Calculated properties

Crystal & Symmetry & Method & Cell volume per atom [Å^3/atom] & measured \\
\hline
Nb$_3$W & R$\bar{3}$m, No. 166 & r²SCAN & 17 & - \\
Eu$_2$Ca$_4$Sn$_5$Pb$_3$ & C2, No. 5 & MACE-MPA-0 (machine-learned potential) & 32 & - \\
CaAuAs & P6$_3$mc, No. 186 & PET-OMAD-S (machine-learned potential) & 22 & - \\
Na$_2$LiNb$_3$Rh$_3$In$_3$ & Imm2, No. 44 & r²SCAN & 17 & - \\
MgBeSi$_2$As$_2$P$_2$ & C2, No. 5 & PET-OMAD-S (machine-learned potential) & 20 & - \\
VPd & Pnma & MEAM (force field) & 14 & - \\
BaSnNb$_2$O$_8$ & C2/m, No. 12 & MACE-MPA-0 (machine-learned potential) & 18 & - \\
ordered GaTe$_{0.5}$S$_{0.5}$ & P$\bar{3}$m1, No. 164 & HSE06+D3 & 26 & - \\
CrB4 & Pnnm & GGA-PBEsol & 7 & CrB4 (Immm): volume 7.45 Å³/atom (diffraction) \\
Nb8Mn & I4/mmm & GGA-PBEsol & 17 & - \\
RbHS & Cmcm, No. 63 & PET-OMAD-S (machine-learned potential) & 25 & - \\
MgZrNi$_2$ & Fm$\bar{3}$m, No. 225 & BEEF-vdW & 15 & - \\